Calculated properties

O3 Sr1 Ti1 (R3m) by GGA-PBEsol => theoretical band gap E_g 2.0 eV; vs lab value: O3 Sr1 Ti1 (perovskite, Pm-3m): band gap 3.25 eV (indirect)
Al4 As1 P2 Sb1 (P-42m) by GGA-PBEsol => B_0 73 GPa
matlockite-type BaFCl (P4/nmm), at 4.5 GPa by GGA-PBE => electron effective mass 0.54 mₑ
B1 LaBi by GGA-PBEsol => average DOS within approximately ±0.2 eV of the Fermi level 0.152 states/eV per atom, ⟨v_F⟩ 5.317 10⁵ m/s
Br2 Cl1 Cs1 Pb1 (P4/mmm) by GGA-PBE => mean atomic volume 41 Å^3/atom
Cr1 Na1 Se2 (R-3m), -1.5% uniaxial strain along [1-100] by GGA-PBEsol (remark: doubtful) => electron effective mass 0.37 mₑ
Ga1 Se1 Te1 Tl1 (P-6m2) by PET-OMat-S+D3(BJ) (machine-learned potential) (remark: without LO-TO splitting) => highest-frequency Γ mode without LO–TO splitting 272 cm^-1
Ba2 Cu1 S3 (P-6), at 6 GPa by CHGNet 0.3.0 (machine-learned potential) => mean atomic volume 30 Å^3/atom
1T-NbSe2 (P-3m1) by r2SCAN+rVV10 => mean atomic volume 22 Å^3/atom; vs lab value: NbSe2 (P-6m2): volume 21.56 Å³/atom (diffraction)
O3 Si1 Zn1 (R32) by GGA-PBEsol => ΔH_f -2.2 eV atom⁻¹; vs lab value: O3 Si1 Zn1 (phase not stated): formation enthalpy -1232 kJ/mol (298 K)
Cs1 Ga1 O1 Se1 (Pmm2), at 1.5 GPa by GGA-PBEsol => average DOS within approximately ±0.2 eV of the Fermi level 0.217 states/eV per atom, ⟨v_F⟩ 3.429 10⁵ m/s
Ge5Se4Te (C2/m), at 1 GPa by r²SCAN (remark: doubtful) => minimum first-shell distance around Ge 2.712 Å, maximum first-shell bond length around germanium 2.928 Å